First-principles data

PBEsol predicts that monoclinic Al₂GaN₆Sc₂Y (No. 5) has a theoretical band gap E_g of 1.13 eV.
GW (G₀W₀@PBE) predicts that orthorhombic HgMgSeTe (No. 25) has a theoretical band gap E_g of 1.05 eV.
PBEsol predicts that tetragonal FeRuV₂ (No. 123) has a theoretical band gap E_g of 0.00 eV.
GW (G₀W₀@PBE) gives HfTiO4 (I-4m2) (+1% uniaxial strain along [001]) a theoretical band gap E_g of 4.06 eV. Experimentally, HfTiO4 (orthorhombic, Pbcn) has an optical gap of 3.42 eV (nanostructure, nanocrystalline sputtered film, allowed indirect transition, optical transmission).
revTPSS predicts that trigonal S₂SeZn₃ (No. 156) (at 3 GPa) has a theoretical band gap E_g of 1.91 eV.
SCAN predicts that InGaAs2 (P3m1) (at 4 GPa) has a theoretical band gap E_g of 0.00 eV. In experiments on Ga0.5In0.5As (alloy, F-43m), the band gap is 0.72 eV (polycrystal, 300 K, direct, n = 5e16 to 2.5e18 cm-3, photoconductivity).
HSE06@PBE gives tetragonal Cl₆CsGe₂K (No. 123) a theoretical band gap E_g of 1.07 eV.
PBEsol+SOC predicts that trigonal AlC₂Nb (No. 156) (on the lattice of NbSiC2) has a theoretical band gap E_g of 0.26 eV.
LDA predicts that hexagonal O₂Ti (No. 180) has a theoretical band gap E_g of 3.27 eV. As measured, O2Ti (TiO2(B)) has a band gap of 3.0 eV (n-type).
PBE gives Mg4PdZn (C2/m) (+1% uniaxial strain along [010], other dimensions held) a theoretical band gap E_g of 0.00 eV.
PBE0@PBE predicts that monoclinic Al₅GaN₆ (No. 8) has a theoretical band gap E_g of 5.54 eV.
PBE0@PBE gives trigonal AsBiLi₂S₆Sn (No. 143) a theoretical band gap E_g of 1.69 eV.
GW (G₀W₀@PBE) gives cubic PbTiO3 (Pm-3m) a theoretical band gap E_g of 2.83 eV.
GW (G₀W₀@PBE) gives GaAlN2 (P3m1) (+2% biaxial strain in the (0001) plane, other dimensions held) a theoretical band gap E_g of 3.96 eV.
WC predicts that cubic Cu₂PdSn (No. 225) has a theoretical band gap E_g of 0.00 eV.
PBE predicts that hexagonal AuLuSn (No. 186) (at 6 GPa) has a theoretical band gap E_g of 0.00 eV.
HSE06@PBE gives orthorhombic MgO₄Zn₃ (No. 38) (-1.6% uniaxial strain along [010]) a theoretical band gap E_g of 2.98 eV. In experiments on Mg0.25Zn0.75O (alloy, wurtzite, P63mc), the band gap is 3.8 eV (film, 300 K, optical absorption).
PBEsol gives rock-salt CdS (Fm-3m) (remark: doubtful: the gap is so narrow that the bands may be crossed or inverted) a theoretical band gap E_g of 0.10 eV. In the lab, CdS (P63mc) shows a band gap of 2.4 eV (295 K).
AM05 predicts that LaYGa2Se6 (R32) (at 15 GPa) has a theoretical band gap E_g of 0.00 eV.
HSE06 gives AlB5N6 (Amm2) a theoretical band gap E_g of 3.81 eV.
r2SCAN gives cubic Cl₃HgK (No. 221) (at 0.5 GPa) a theoretical band gap E_g of 0.00 eV.
PBE+D3(BJ) predicts that hexagonal ReSe₈W₃ (No. 187) (at 3 GPa) has a theoretical band gap E_g of 0.00 eV.
PBE predicts that rhombohedral GeRu₈Si₇ (No. 146) (on the lattice of Co8GeSi7) has a theoretical band gap E_g of 0.19 eV.
HSE03 predicts that rhombohedral Mo₂O₁₁Ta₂ (No. 166) (at 4 GPa) has a theoretical band gap E_g of 3.83 eV.
HSE06 gives hexagonal Cl₃In₂Mn₂N₃ (No. 187) (on the lattice of Y2Mn2N3Cl3) a theoretical band gap E_g of 0.00 eV.
rVV10 gives monoclinic Br₃NbO (No. 12) a theoretical band gap E_g of 1.26 eV.
vdW-DF-cx gives hexagonal NbO₄W (No. 187) a theoretical band gap E_g of 0.00 eV.
PBE0@PBE predicts that wurtzite AlP (No. 186) (on the lattice of GaP) has a theoretical band gap E_g of 3.35 eV. In experiments on unstrained AlP (F-43m), the band gap is 2.45 eV (300 K, indirect).
rev-vdW-DF2 gives monoclinic Pd₂SSe₃ (No. 4) (+2% biaxial strain in the (001) plane, other dimensions held) a theoretical band gap E_g of 0.00 eV.
RPBE gives orthorhombic Si₄TaW (No. 65) a theoretical band gap E_g of 0.00 eV.
PBE+D3(BJ) predicts that rhombohedral AlInO₃ (No. 160) has a theoretical band gap E_g of 0.53 eV.
HSE03 gives Si2GeN4 (P21/m) a theoretical band gap E_g of 5.00 eV.